Ag5Pt [No. 189] by r2SCAN => intrinsic resistivity at 300 K 2.9 micro-ohm cm
Rh3Y2Ge [No. 166] by MACE-MPA-0 (machine-learned potential) => E_f -0.90 eV atom⁻¹
Au2HfMg [No. 225], in the MgHfPd2 lattice by HSE06 => DOS near EF (about ±0.2 eV) 0.357 states/eV per atom, mean Fermi speed 8.489 10⁵ m/s
trigonal Se [P3121] by rVV10 => average volume per atom 26.8 Å^3/atom [expt.: volume 27.26 Å³/atom (diffraction)]
ZnNi3 [No. 123] by MACE-MPA-0 (machine-learned potential) => lowest zone-centre optic mode frequency (negative when imaginary) 142.4 cm⁻¹
MoTa4 [No. 166], ε_[11-20] = +2.25%, uniaxial by SevenNet-l3i5 (machine-learned potential) (remark: without LO-TO splitting) => highest optical phonon frequency at Γ 171 cm⁻¹
Be3CdS3Se [No. 25] by r2SCAN0 => calculated smallest direct gap 4.625 eV
HfNbCu [P4/nmm] by r2SCAN => lowest zone-centre optic mode frequency (negative when imaginary) 62.62 cm⁻¹